First-principles data

DFT (PBEsol) gives δ-TaNO ((001)-plane biaxial strain: -0.75%) (remark: doubtful: two programs disagree under PBEsol) a birefringence (ne − no) of -0.102.
DFT (r2SCAN) gives Cd3HgS2Te2 (P3m1) (+2% uniaxial strain along [0001]) a mean atomic volume of 30 Å³/atom.
DFT-LDA predicts that PbSiO3 (Pm-3m, no. 221) ((001)-plane biaxial strain: -4.5%) has a lowest ω_opt(Γ) (< 0 if imaginary) of -246.9 cm⁻¹, an average high-frequency dielectric constant of 6.000, a directionally averaged long-wavelength refractive index of 2.450 and a birefringence (ne − no) of -0.068. In the lab, unstrained PbSiO3 (alamosite, P2/c) shows a size of the birefringence of 0.021 (single crystal, at 589 nm). In the lab, unstrained PbSiO3 (monoclinic) shows a refractive index of 1.961 (at 589 nm, single value).
hybrid DFT (HSE06) predicts that KAuTe (F-43m, no. 216) has a theoretical bandgap energy of 0.0 eV.
PET-MAD-S 1.6 (machine-learned potential) predicts that Ga3Al3P5As (P3m1, no. 156) has an elastic stiffness coefficient c44 of 38.78 GPa, a Poisson's ratio νH in the Hill approximation of 0.248, an empirically estimated Vickers hardness of 7.148 GPa, an isotropic aggregate VP of 6.392 km s⁻¹, an isotropic aggregate VS of 3.701 km s⁻¹ and an elastic Debye temperature θD of 444.6 K.
r2SCAN+rVV10 predicts that TiRhIrIn (F-43m) has an enthalpy of formation of -0.7 eV per atom.
MS0 gives Na3TeO3F3 (R3) an enthalpy of formation of -2.0 eV per atom.
DFT (r2SCAN) gives BaAuInGe2 (I-4m2, no. 119) (lattice fixed to that of BaAuAgGe2) a mean nearest-neighbor separation of 2.779 Å and a ⟨dNN⟩ (In site, 4-fold coordination) of 2.717 Å.
hybrid DFT (HSE06) predicts that PbGeSe2 (P4/nmm, no. 129) (lattice fixed to that of PbSnSe2) has a theoretical bandgap energy of 0.9 eV.
GW (G0W0@HSE06) predicts that Ga5NPAs3 (Cm, no. 8) has a theoretical bandgap energy of 1.0 eV.
DFT (r2SCAN) predicts that YNaSSe (Cmmm, no. 65) has an effective mass of electrons of 0.47 mₑ.
WC predicts that SnS2 (Fd-3m, no. 227) (-3.6% axial strain in the [001] direction) has a theoretical Eg^dir of 1.032 eV. Experimentally, unstrained SnS2 (P-3m1) has a smallest direct gap of 2.88 eV (optical measurement).